Crystal & Symmetry & System & experimental value & Method & Atomic volume [Å³ per atom] \\
\hline
MgZnIn$_4$Se$_8$ & R3m, no. 160 & - & - & DFT (PBEsol) & 25 \\
TiSn$_3$SSe$_7$ & Pm, no. 6 & -0.8% equibiaxial strain in (001) & - & rev-vdW-DF2 & 25 \\
scheelite-type SrMoO$_4$ & I4$_1$/a, no. 88 & - & volume = 14.59 Å³/atom (diffraction) & MACE-MPA-0 (machine-learned potential) & 15 \\
Ta$_2$RuSi$_2$ & P4/mbm, no. 127 & - & - & optB88-vdW & 15 \\
CdHg$_3$Mg$_4$S$_2$Se$_6$ & Cm, no. 8 & -1% uniaxial strain parallel to [010] & - & DFT (PBEsol) & 27 \\
TaNbW$_4$Mo$_2$ & P-4m2, no. 115 & - & - & DFT (PBEsol) & 16 \\
Nb$_3$CrAl$_2$C$_2$ & P3m1, no. 156 & - & - & r2SCAN meta-GGA & 14 \\
Cu$_2$SnTe$_3$ & Imm2, no. 44 & 3 GPa & - & r2SCAN+D3(BJ) & 27 \\
ZrNi$_5$As & P4/mmm, no. 123 & - & - & SevenNet-0 (machine-learned potential) & 13 \\
Sc$_6$SnGeS$_4$ & C2/m, no. 12 & +1% uniaxial strain parallel to [010] & - & DFT (PBEsol) & 19 \\
SbP$_5$ & Cm, no. 8 & - & - & r2SCAN+D3(BJ) & 21 \\
HfTaC$_2$ & R-3m, no. 166 & -1% equibiaxial strain in (10-10) & - & rev-vdW-DF2 & 11 \\